DFT results

PBEsol predicts that Co2 Fe2 Ni3 Pd1 (Pmm2) (shear strain of +4.5% between the [100] and [010] directions) has a magnetic moment per atom of 1.38 μ_B/atom.
PET-OMat-S (machine-learned potential) gives Au1 Ge1 Sc1 (P4/nmm) a mean atomic volume of 22.2 A^3/atom. Experimentally, Au1 Ge1 Sc1 (P63mc) has a volume of 18.34 Å³/atom (diffraction).
PBE gives ZnNi2O4 (Fd-3m) (+3.6% biaxial strain in the (111) plane, other dimensions held) a magnetic moment per atom of 0.29 μ_B/atom.
B3LYP predicts that Al1 As4 Ga1 In2 (P-42m) has a calculated lowest direct bandgap of 1.173 eV.
SCAN predicts that Ga1 P1 Ta1 (P-62m) (remark: doubtful: it includes the strain energy of another functional's geometry) has an E<sub>form</sub> of -0.17 eV atom⁻¹.
PBE gives Ga1 La2 O6 Ti1 (P4/mmm) a magnetic moment per atom of 0.07 μ_B/atom.
LDA gives orthorhombic germanium monosulfide (Pnma) a calculated energy band gap of 0.99 eV. Experiment gives it a band gap of 1.8 eV (300 K).
optB88-vdW gives N2 Ta1 Ti1 (Imm2) a lowest zone-center optical phonon frequency (negative if imaginary) of 220.0 cm⁻¹.
CHGNet 0.3.0 (machine-learned potential) gives Mn4 O8 Zn1 (C2/m) (ε<sub>biax</sub> = +1.6% in the (001) plane) an E(ε) − E(0) of 3.684 meV/atom and an average in-plane stress (σ<sub>xx</sub> + σ<sub>yy</sub>)/2 (tensile > 0) of 3.010 GPa.
PBEsol predicts that SrBaRu2O6 (P4/mmm) (-1.5% biaxial strain in the (001) plane) has a mean atomic volume of 12.1 A^3/atom.
r2SCAN predicts that HfZr3Se8 (C2/m) (+2.4% uniaxial strain along [100], other dimensions held) has an average nearest-neighbor distance of 2.685 angstrom, a smallest first-neighbour distance of zirconium of 2.674 angstrom and a longest Zr–neighbour distance in the first coordination sphere of 2.965 angstrom.
PBE gives a 2D sheet of Se2 Sn1 Te2 Ti1 an average nearest-neighbor distance of 2.667 angstrom, an out-of-plane distance between the outermost atoms of 3.356 angstrom, an a of 3.779 angstrom, a b of 6.915 angstrom and a ⟨d<sub>NN</sub>⟩ (Ti site, 6-fold coordination) of 2.694 angstrom.
PET-OMat-S (machine-learned potential) predicts that Zr3SiO8 (P2/m) has a mean atomic volume of 11.8 A^3/atom.
PBEsol0 gives In1 Sb3 Te6 (R3m) (remark: doubtful: the step to a band edge, which was taken from another method's bands, may not hold here) a calculated lowest direct bandgap of 0.933 eV.
HSE06 predicts that Nb1 O8 Ti1 V2 (Cmmm) (ε<sub>biax</sub> = +2.4% in the (100) plane) has a largest on-site spin moment of 1.185 Bohr magnetons.
AM05 predicts that As1 Pb4 (I4/mmm) has a mean atomic volume of 28.7 A^3/atom.
LDA (VWN) predicts that Ga1 Nb1 Se4 (P2/m) (ε<sub>biax</sub> = +1.6% in the (100) plane) has a calculated energy band gap of 0.00 eV.
PBE+U gives As1 Mn1 O7 Y2 (Imma) a mean atomic volume of 11.7 A^3/atom.
PBE gives Cl1 H2 N1 Na2 (Pm) a mass density of 1.913 g/cc, an average nearest-neighbor distance of 1.782 angstrom, an a of 3.960 angstrom, a b of 3.009 angstrom, a lattice parameter c of 7.175 angstrom and an angle β between the conventional lattice vectors a and c of 98.20 deg.
PBE gives As1 Ga3 P2 (Imm2) (under uniaxial strain of +1.2% in the [001] direction) a calculated energy band gap of 0.97 eV.
r2SCAN gives Au2AgInSn4 (P2/m) (on the lattice of Au2CuInSn4) an average nearest-neighbor distance of 2.781 angstrom and a ⟨d<sub>NN</sub>⟩ (Ag site, 8-fold coordination) of 2.805 angstrom.
PBE predicts that Al16 Fe7 Zr6 (Fm-3m) has a mean atomic volume of 15.3 A^3/atom.
PBE gives C4 Pb1 Si3 (P3m1) an electron effective mass of 0.35 m0.
r2SCAN predicts that rock-salt ZnO (Fm-3m) has a calculated lowest direct bandgap of 2.926 eV. In the lab, ZnO (wurtzite, P63mc) shows a band gap of 3.2 eV.